| Formula | Space group | System | Method | Remark | Result | experimental value |
|---|---|---|---|---|---|---|
| Fe3Ge2Te6 | P-31c | - | r2SCAN | - | magnetization M 0.4 μB per atom | - |
| tantalum fluoride TaF | R-3m | - | r2SCAN | - | ρ_calc 11.50 g/cm3; ΔE vs. competing phases 213 meV atom⁻¹; energy of cohesion 6.30 eV per atom; density of states at the Fermi energy 0.16 per eV per atom | - |
| GeSi2O6 | P42/mnm | - | r2SCAN | - | ρ_calc 5.01 g/cm3; ΔE vs. competing phases 112 meV atom⁻¹; energy of cohesion 5.87 eV per atom | - |
| Cr-Co-Ga compound Cr2CoGa | P-3m1 | compare: mixture | RPBE | - | volume V from the Hammer–Hansen–Nørskov functional (RPBE) 12.73 Å³ per atom; RPBE formation energy -0.077 eV per atom; RPBE max. site moment 2.63 μB | - |
| Mg3Si9B36C | R3m | - | r2SCAN | - | formation enthalpy -0.1 eV per atom | - |
| CdTe | R-3 | (13-41) surface | r2SCAN+rVV10 | - | surface energy γ 0.3 J m⁻² | - |
| Zn6O5 | P-1 | - | r2SCAN | - | magnetization M 0.0 μB per atom | - |
| Li7CdMn6S7Br7 | P2/m | - | r2SCAN+U+rVV10 | - | formation enthalpy -1.3 eV per atom | - |
| yttrium vanadium telluride Y2VTe5 | C2/m | - | r2SCAN+rVV10 | - | formation enthalpy -1.1 eV per atom | - |
| SrRu2As2 | I4/mmm | - | r2SCAN | - | volume 20 Å³ per atom | - |
| Pb5SnO8 | P2/m | light: 450, lifetime: 1, gap: G0W0, bands: semilocal | a photovoltaic cell's simulation (drift-diffusion, with G0W0's gap and AMSET on r2SCAN's bands) | - | PCE under a 450 nm laser 0.00 % | - |
| lanthanum copper tungsten oxide La4Cu3WO12 | P6_3/mmc | - | r2SCAN+U | the magnetic order is undecided | magnetization M 0.1 μB per atom | - |
| ZrOS | P213 | - | r2SCAN | - | volume 16 Å³ per atom | volume = 15.40 Å³/atom (diffraction) |
| manganese germanide MnGe | P6/mmm | - | r2SCAN | - | maximum on-site magnetic moment 2.43 μB; spontaneous magnetization 0.85 T; absolute value of the spin polarization at EF 27 %; ferromagnetic stabilization energy relative to the lowest competing magnetic order 41 meV per magnetic atom | MnGe (B20 cubic, P213): ordered moment = 1.83 μB (for Mn, 10 K, neutron powder diffraction); MnGe (B20, P213): saturation moment per atom = 0.95 μB (in a saturating field, 5 K, approximate; field-induced technical saturation above about 13 T, helimagnet, magnetization curves) |
| copper tin oxide Cu3SnO5 | P6_3/mmc | - | r2SCAN+rVV10 | - | ρ_calc 6.27 g/cm3; ΔE vs. competing phases 302 meV atom⁻¹; energy of cohesion 4.23 eV per atom; density of states at the Fermi energy 0.31 per eV per atom | - |
| AgNbO2(O2) | Pba2 | - | r2SCAN | - | ρ_calc 5.71 g/cm3; energy of cohesion 5.04 eV per atom | - |
| Mn2FeBe | Imm2 | (001) surface | r2SCAN | - | surface energy γ 2.0 J m⁻² | - |
| W-Mn compound WMn2 | P6_3/mmc | - | r2SCAN | - | maximum on-site magnetic moment 2.66 μB; spontaneous magnetization 0.00 T; absolute value of the spin polarization at EF 0.00 % | - |
| Mg-W-Ag compound MgWAg2 | P4/nmm | - | PET-MAD, harmonic, on a structure that the potential relaxed and DFT didn't | - | minimum optical mode frequency at Γ from a machine-learning force field (MLFF, imaginary modes negative) 6 1/cm; highest Γ-point phonon frequency without LO-TO splitting (machine-learning potential) 269 1/cm; lowest cell-doubling zone-boundary phonon frequency (MLIP, imaginary modes shown as negative) 3 1/cm; frequency of the most unstable phonon mode with a machine-learned interatomic potential (negative, or 0 if all modes are stable) 0 1/cm; MLIP maximum phonon frequency 290 1/cm; average vibrational frequency calculated with a machine-learned force field 140 1/cm | - |
| Th-Mn-Fe-Ga compound ThMnFeGa2 | I-4m2 | - | r2SCAN | - | magnetization M 0.2 μB per atom | - |
| Y2Ni2Te3O12 | C2/m | - | r2SCAN+U | - | maximum on-site magnetic moment 1.74 μB; spontaneous magnetization 0.00 T; ferromagnetic stabilization energy relative to the lowest competing magnetic order -7 meV per magnetic atom | - |
| cadmium ruthenium niobium oxide Cd8Ru3Nb5O28 | C2 | - | r2SCAN | - | volume 12 Å³ per atom | - |
| LuCo | I41/amd | - | r2SCAN | - | maximum on-site magnetic moment 1.31 μB; spontaneous magnetization 0.00 T; absolute value of the spin polarization at EF 0.00 %; ferromagnetic stabilization energy relative to the lowest competing magnetic order -65 meV per magnetic atom | - |
| V2SiO6 | C2/c | - | r2SCAN+U | - | formation enthalpy -2.5 eV per atom | - |